ScGaAlN3 in I4mm was studied in TASK, where its computed bandgap energy equals 1.67 eV. GaB2N2P in I-4m2 was studied in PET-OMat-S (machine-learned potential), where its elastic tensor component C44 equals 173.2 GPa, its isotropic Poisson ratio (VRH) equals 0.188, its Vickers hardness predicted by an empirical model equals 22.88 GPa, its longitudinal sound speed in the polycrystalline material equals 9.607 km s⁻¹, its speed of sound (shear waves, polycrystal) equals 5.957 km s⁻¹ and its Debye temperature from elastic wave velocities equals 915.5 K. Within r²SCAN, ZrW in Fd-3m is found to have a density of states N(E) averaged over approximately EF ± 0.2 eV of 1.065 states/eV per atom and a ⟨vF⟩ of 5.387 10⁵ m/s. TaRu2In in Fm-3m was studied in GGA-PBEsol, where its density of states N(E) averaged over approximately EF ± 0.2 eV equals 0.155 states/eV per atom and its ⟨vF⟩ equals 2.755 10⁵ m/s. Within GGA-PBEsol, Ba2Cu3AgO4 in C2/m (at 3 gigapascals) (remark: without LO-TO splitting) is found to have a top zone-centre optical mode of 638 cm-1. Within optB88-vdW, ScCuIn in F-43m is found to have a volume of 20.4 Å³ per atom. Within GGA-PBEsol, GaAl2NP2 in Cm is found to have a computed minimum vertical band gap of 0.385 eV. Sr2Ni3AuZn4 in Amm2 was studied in HSE (remark: doubtful), where its formation energy referenced to the I4/mmm phases of SrAu2Zn2 and SrNi2Zn2 equals -3.008 meV atom⁻¹. BaHfBi2 in R-3m was studied in HSE, where its E_form equals -0.66 eV atom⁻¹. Within r²SCAN, wurtzite ZnTe in P63mc (+3.38% shear strain between [1-100] and [11-20]) is found to have a ⟨dNN⟩ of 2.636 Å, a min. Te–1NN distance of 2.636 Å and a longest Te–X distance (X = first-shell neighbor) of 2.658 Å. tetragonal WO3 in P4/ncc (under biaxial strain of -1% in the (001) plane) was studied in r²SCAN (remark: doubtful), where its min. O–1NN distance equals 1.737 Å. TiCoAl in I4mm was studied in HSE, where its bulk modulus equals 161 GPa. NaMgIrH6 in F-43m was studied in LDA (remark: doubtful: it includes the strain energy of another functional's geometry), where its E_form equals -0.52 eV atom⁻¹. Within GGA-PBEsol, LaSeO3F in P-1 (uniaxially strained by -4.5% along [001], zero transverse strain) is found to have an E(ε) − E(0) of 17.70 meV atom⁻¹ and a uniaxial stress (tension positive) of -5.855 GPa. Within optB86b-vdW, In5Si in P2/m is found to have a computed bandgap energy of 0.00 eV. Measurements on BaVPO6 (P21/c) find a volume of 13.70 Å³/atom (diffraction). BaVPO6 in P312 was studied in GGA-PBEsol, where its volume equals 12.7 Å³ per atom. HP3-SiS2 (under biaxial strain of +1.6% in the (110) plane) was studied in LDA, where its computed bandgap energy equals 2.44 eV. Within GGA-PBEsol, NbNi4Al5 in P4/mmm is found to have an elastic tensor component C33 of 216.0 GPa, an elastic tensor component C44 of 125.7 GPa, an isotropic Poisson ratio (VRH) of 0.297, a longitudinal sound speed in the polycrystalline material of 6.728 km s⁻¹, a speed of sound (shear waves, polycrystal) of 3.616 km s⁻¹ and a Debye temperature from elastic wave velocities of 516.3 K. Hg2SiGeSe2 in Pc was studied in LDA, where its volume equals 22.1 Å³ per atom. Within WC, MgZrZn2 in P4/mmm is found to have a density of states N(E) averaged over approximately EF ± 0.2 eV of 0.526 states/eV per atom and a ⟨vF⟩ of 5.060 10⁵ m/s. SrAl2S4 in Cccm was studied in r²SCAN, where its E_form equals -1.72 eV atom⁻¹. ScInW2O8 in P-3m1 (at 2 gigapascals) was studied in GGA-PBEsol, where its volume equals 16.9 Å³ per atom. Within PET-OMAD-S (machine-learned potential), Sc3In2N5 in R-3m is found to have a volume of 11.7 Å³ per atom. Ag4InSn3Sb4 in Pm was studied in PET-OMAD-S (machine-learned potential), where its volume equals 23.0 Å³ per atom.